When KBi2CuS4 [R3m] is calculated with r²SCAN, the volume per atom is 24.5 Å³ per atom. Measurements on KBi2CuS4 (Cmc21) find a volume of 24.71 Å³/atom (diffraction).

When Bi2MgTiO6 [R3] is calculated with r²SCAN, the volume per atom is 12.6 Å³ per atom.

We ran r²SCAN on Ca2SiO4 [Pna21] and found that its volume per atom is 12.9 Å³ per atom. In the lab, Ca2SiO4 (P21/c) shows a volume of 14.02 Å³/atom (298 K, diffraction).

We ran r²SCAN on KLa2AgS4 [R3m] and found that its volume per atom is 27.5 Å³ per atom.

We ran r²SCAN on Cu2HgSnS4 [I-42m] and found that its volume per atom is 21.3 Å³ per atom.

We ran r²SCAN on PrFeSi2 [P21/m] and found that its volume per atom is 17.9 Å³ per atom. Experimentally, PrFeSi2 (Cmcm) has a volume of 17.55 Å³/atom (diffraction).

We ran r²SCAN on CaNi4Zn2 [P42/mnm] and found that its volume per atom is 13.9 Å³ per atom.

When OsAl [P4/nmm] is calculated with GGA-PBE, the volume per atom is 14.2 Å³ per atom.